{"formula": "rhombohedral CuSbP2Te6", "sg": "R-3", "xc": "r2SCAN+rVV10", "V/N [A^3/atom]": 30}
{"formula": "tetragonal ZnIn2SnP4", "sg": "I-42m", "xc": "DFT-HSE06", "magnetic moment [μB per atom]": 0.0}
{"formula": "MgCuAs", "sg": "Pnma", "xc": "DFT-PBEsol", "calculated VBM–CBM gap [eV]": 0.0}
{"formula": "orthorhombic Nd3Sb2Se", "sg": "Immm", "xc": "r2SCAN+rVV10", "remark": "4f moments left out", "magnetic moment [μB per atom]": 0.0}
{"formula": "zincblende BeO", "xc": "DFT-HSE06", "magnetic moment [μB per atom]": 0.0}
{"formula": "L12 Pt3Sn", "sg": "Pm-3m", "xc": "r2SCAN with the RPA's correction", "mean formation energy of a set of vacancies (RPA-corrected) [eV]": 1.01}
{"formula": "triclinic Ag16Hg7RhGe8O32", "sg": "P1", "xc": "DFT-r2SCAN", "remark": "the magnetic order is undecided", "maximum local moment m_max [Bohr magnetons]": 0.67, "magnetization [T]": 0.01, "E(lowest non-FM order) − E(FM) [meV per magnetic atom]": -1}
{"formula": "orthorhombic Bi3TaO7", "sg": "C2221", "xc": "r2SCAN+rVV10", "E_f [eV per atom]": -2.0}
{"formula": "rock-salt PbSe", "sg": "Fm-3m", "xc": "DFT-HSE06", "calculated minimum direct band gap [eV]": 0.75, "calculated band gap with SOC [eV]": 0.18, "experiment": "smallest direct gap 0.29 eV (rocksalt, 300 K), band gap 0.26 eV (rocksalt, direct)"}
{"formula": "monoclinic NaCaFeReO6", "sg": "P21", "case": "neutral V_O center, O-rich", "xc": "DFT-r2SCAN", "ΔEf [eV]": 4.0}
{"formula": "FeB-type LaCu", "case": "(101) slab", "xc": "DFT-r2SCAN", "surface energy [J/m2]": 0.9}
{"formula": "C15 ScAl2", "sg": "Fd-3m", "case": "(311) surface", "xc": "DFT-r2SCAN", "surface energy [J/m2]": 1.5}
{"formula": "HfNb6Mo2", "sg": "C2/m", "case": "(100) surface", "xc": "DFT-r2SCAN", "surface energy [J/m2]": 2.5}
{"formula": "monoclinic CaNb2O6", "sg": "P21/c", "xc": "DFT-r2SCAN", "V/N [A^3/atom]": 12, "experiment": "CaNb2O6 (Pbcn): volume 12.41 Å³/atom (diffraction)"}
{"formula": "orthorhombic Zr4N", "sg": "Cmce", "case": "dilute Cd dopant", "xc": "DFT-r2SCAN", "dissolution energy of cadmium [eV]": 0.90, "Cd solution enthalpy at saturation [eV]": 1.36, "lattice volume change per dissolved cadmium atom [Å3]": -2.9}
{"formula": "monoclinic AgCuGeTe3", "sg": "P21/m", "xc": "r2SCAN+rVV10", "modulus of rigidity [GPa]": 20, "Young's modulus of elasticity [GPa]": 52}
{"formula": "tetragonal La2Rh4SnSb3", "sg": "P4mm", "xc": "DFT-r2SCAN", "E_f [eV per atom]": -0.9}
{"formula": "tetragonal MgZnSe2", "sg": "I-42d", "case": "(100) slab", "xc": "DFT-r2SCAN", "surface energy [J/m2]": 0.7}
{"formula": "MgAl2S4", "sg": "Pnma", "xc": "r2SCAN+U, scaled to measurement", "Mn²⁺ emission energy (r2SCAN+U) [eV]": 1.79}
{"formula": "PdTe", "sg": "P42/m", "xc": "DFT-r2SCAN", "modulus of rigidity [GPa]": 16, "Young's modulus of elasticity [GPa]": 45}
{"formula": "NaCl-type LuBi", "case": "(100) slab", "xc": "DFT-r2SCAN", "work function Φ [eV]": 4.0}
{"formula": "L21 ScAg2In", "xc": "DFT-r2SCAN", "E_f [eV per atom]": -0.3}
{"formula": "eta2-CuAl", "sg": "C2/m", "case": "(40-1) slab", "xc": "DFT-r2SCAN", "surface energy [J/m2]": 1.5}
{"formula": "Y2Bi2As2Se3", "sg": "P-3m1", "xc": "r2SCAN+D4", "modulus of rigidity [GPa]": 25, "Young's modulus of elasticity [GPa]": 61}